## Nb2WCN2 [Amm2, orthorhombic], +4.5% shear strain between [010] and [001]
PET-OMat-S (machine-learned potential) results
strain-induced change in total energy: 13.55 meV atom⁻¹
shear stress τ: 8.977 GPa

## Ga2PAs [P3m1]
GGA-PBEsol results
theoretical E$_{gap}$: 0.8 eV
experiment: Ga2PAs (alloy, F-43m): band gap = 2.0 eV (300 K)